Computed values

* CdZnS2 in P-4m2: DFT (PBE) a-axis lattice constant 3.999 Å, c lattice constant 5.749 Å, mass per unit volume 4.369 g/cm^3, average distance from each atom to its closest neighbor 2.423 Å, average distance between S and its 4 nearest neighbours 2.465 Å
* Ga5P2As3 in Cm, Se substituting for As (site 2 of 3), 1 in 9: DFT (PBE) a-axis lattice constant 6.989 Å, b 4.025 Å, c lattice constant 16.44 Å, average nearest-neighbor distance at the 4-coordinate dopant site 2.580 Å, per-atom volume change ΔV/V$_0$ 1.649 %
* 2H-WSSe in P6$_3$mc: r²SCAN+D3(BJ) a-axis lattice constant 3.233 Å, c lattice constant 12.71 Å
* ruthenium (Ru), (0001) surface slab, ~9 Å thick: DFT (PBE) a-axis lattice constant 2.721 Å, average distance from each atom to its closest neighbor 2.604 Å, thickness between the outermost atoms 6.310 Å
* CdZnTe$_2$ in P3m1: DFT (PBEsol) a-axis lattice constant 4.423 Å, c lattice constant 14.65 Å
* tantalum pentoxide (Ta$_2$O$_5$) in Pmmn: r2SCAN meta-GGA a-axis lattice constant 3.844 Å, b 13.04 Å, c lattice constant 3.873 Å, mass per unit volume 7.558 g/cm^3, average distance from each atom to its closest neighbor 1.917 Å, separation of the closest pair of atoms 1.883 Å; vs measured: Ta2O5 (phase not stated): density = 8.2 g/cm³ (printed as specific gravity)
* CaZn$_2$P$_2$ in P-3m1: r2SCAN meta-GGA a-axis lattice constant 4.012 Å, c lattice constant 6.819 Å, mass per unit volume 4.066 g/cm^3, average distance from each atom to its closest neighbor 2.524 Å, separation of the closest pair of atoms 2.421 Å; vs measured: a = 4.038, c = 6.836 Å (trigonal P-3m1 Zintl phase, powder X-ray diffraction refinement)
* zinc metasilicate (ZnSiO$_3$) in P-1: DFT (PBEsol) a-axis lattice constant 2.877 Å, b 5.426 Å, c lattice constant 7.855 Å